Calculated properties

With PET-OMAD-S (machine-learned potential), we obtain for rhombohedral Al5P2As2Sb (R3m) an average volume per atom of 23.0 Å³ per atom.
Calculations on tetragonal RuTaN (P4/nmm) with MACE-MPA-0 (machine-learned potential) (remark: doubtful: it relaxed to a cell whose proportions differ from the given one's by over 8%) yield an average volume per atom of 12.3 Å³ per atom.
With GGA-PBEsol, we obtain for tetragonal Zn6NbTa (P4/mmm) an average volume per atom of 14.5 Å³ per atom.
Calculations on WTa3Se8 (P-6m2) with vdW-DF2 yield an average volume per atom of 24.8 Å³ per atom.
With GGA-PBEsol, we obtain for antifluorite Be2Si an average volume per atom of 12.2 Å³ per atom.
With GGA-PBEsol, we obtain for Sc2Ni2Zn (Immm) (-1.5% biaxial strain in the (010) plane) an average volume per atom of 15.1 Å³ per atom.
With GFN1-xTB (tight binding), we obtain for W (-0.5% uniaxial strain along [110]) an average volume per atom of 17.1 Å³ per atom. When unstrained W (Im-3m) is measured, the volume is 15.85 Å³/atom (298 K, diffraction).
Calculations on tetragonal AlGa6Hg (P4/mmm) (at 10 GPa) with LDA yield an average volume per atom of 15.9 Å³ per atom.